Simulation summary

Formula  Space group  System  Functional  Result  experiment
aluminum tantalate  Cmmm, no. 65  -  PBE  cell parameter a 6.440 Å; length of lattice vector b 6.589 Å; unit-cell parameter c 3.004 Å; ρ 7.084 g/cm3; average nearest-neighbor distance 1.961 Å  AlTaO4 (alumotantite, Pbcn): density 7.47 g/cm³
PtNiSi  F-43m  -  PBEsol  cell parameter a 5.546 Å; ρ 10.98 g/cm3; average nearest-neighbor distance 2.401 Å  -
Mo2CoS4  C2/m  +2% biaxial strain in the (010) plane  PBE  cell parameter a 12.63 Å; length of lattice vector b 3.165 Å; unit-cell parameter c 6.038 Å; ρ 5.740 g/cm3; average nearest-neighbor distance 2.356 Å; shortest Co–neighbor distance in the first coordination shell 2.346 Å  Mo2CoS4 (C2/m): a = 13.091, b = 3.277, c = 5.897 Å (diffraction, on the paper's own axes)
stannite-type copper manganese tin sulfide  -  +1.5% biaxial strain in the (001) plane  PBEsol  cell parameter a 5.496 Å; unit-cell parameter c 10.46 Å; ρ 4.507 g/cm3; average nearest-neighbor distance 2.313 Å; shortest Sn–neighbor distance in the first coordination shell 2.464 Å; longest center-to-vertex distance in the Sn coordination polyhedron 2.464 Å  unstrained Cu2MnSnS4 (tetragonal, I-42m): density 4.343 g/cm³ (X-ray density); unstrained Cu2MnSnS4 (I-42m): a = 5.514, c = 10.789 Å (single crystal, 15.2 K, single-crystal neutron diffraction)
GeO6SnZn2  R3, no. 146  -  PBE  cell parameter a 5.215 Å; unit-cell parameter c 14.09 Å; ρ 6.276 g/cm3; average nearest-neighbor distance 1.972 Å; shortest Zn–neighbor distance in the first coordination shell 2.011 Å; longest center-to-vertex distance in the Zn coordination polyhedron 2.281 Å  -
S4TiZr  P3m1, no. 156  -  PBE+D3(BJ)  cell parameter a 3.515 Å; unit-cell parameter c 11.43 Å; ρ 3.631 g/cm3; average nearest-neighbor distance 2.488 Å; shortest Ti–neighbor distance in the first coordination shell 2.442 Å; longest center-to-vertex distance in the Ti coordination polyhedron 2.447 Å  -
CoMgO2  Cm, no. 8  -  PBE  cell parameter a 5.655 Å; length of lattice vector b 3.274 Å; unit-cell parameter c 5.155 Å; ρ 4.009 g/cm3; average nearest-neighbor distance 1.957 Å; conventional-cell β 90.13 °  -
BaHfO6SrZr  P4/nmm, no. 129  -  PBEsol  cell parameter a 5.861 Å; unit-cell parameter c 8.289 Å; ρ 6.890 g/cm3; average nearest-neighbor distance 2.240 Å  -
A15 vanadium-gallium  -  -  PBEsol  cell parameter a 4.723 Å; ρ 7.018 g/cm3; average nearest-neighbor distance 2.431 Å; shortest Ga–neighbor distance in the first coordination shell 2.640 Å; longest center-to-vertex distance in the Ga coordination polyhedron 2.640 Å  a = 4.816 Å (A15), density 6.64 g/cm³ (x-ray lattice parameters)
O6PbRu2Sr  I-42m, no. 121  +2% biaxial strain in the (110) plane  PBEsol  cell parameter a 5.506 Å; unit-cell parameter c 8.099 Å; ρ 8.024 g/cm3; average nearest-neighbor distance 2.094 Å; shortest O–neighbor distance in the first coordination shell 1.953 Å; longest center-to-vertex distance in the O coordination polyhedron 2.028 Å  -
InN4Sc3  R-3m, no. 166  -1.5% uniaxial strain along [0001]  PBEsol  cell parameter a 3.217 Å; unit-cell parameter c 30.63 Å; ρ 5.548 g/cm3; average nearest-neighbor distance 2.240 Å; shortest N–neighbor distance in the first coordination shell 2.220 Å; longest center-to-vertex distance in the N coordination polyhedron 2.297 Å  -
Sm2Ni3Sn  P63/mmc  -  PBE  cell parameter a 5.495 Å; unit-cell parameter c 8.330 Å  -
CrO6RbV  Imma, no. 74  at 6 GPa  LDA  cell parameter a 6.703 Å; length of lattice vector b 6.779 Å; unit-cell parameter c 9.546 Å; ρ 4.355 g/cm3; average nearest-neighbor distance 1.904 Å; shortest O–neighbor distance in the first coordination shell 1.762 Å  -
defect chalcopyrite mercury gallium selenide  I-4, no. 82  -2% biaxial strain in the (001) plane  r2SCAN  cell parameter a 5.695 Å; unit-cell parameter c 11.09 Å; ρ 6.056 g/cm3; average nearest-neighbor distance 2.454 Å; shortest Ga–neighbor distance in the first coordination shell 2.418 Å; longest center-to-vertex distance in the Ga coordination polyhedron 2.427 Å  unstrained HgGa2Se4 (defect chalcopyrite, I-4): a = 5.715, c = 10.78 Å (298 K), density 6.18 g/cm³
MgCuZn  Imma  -0.8% biaxial strain in the (001) plane  PBEsol  cell parameter a 4.954 Å; length of lattice vector b 4.999 Å; unit-cell parameter c 7.066 Å; ρ 5.816 g/cm3; average nearest-neighbor distance 2.628 Å; shortest Mg–neighbor distance in the first coordination shell 2.914 Å  -
Ba3NP  Pm-3m  -  PBEsol  cell parameter a 5.363 Å; ρ 4.919 g/cm3; average nearest-neighbor distance 2.904 Å  -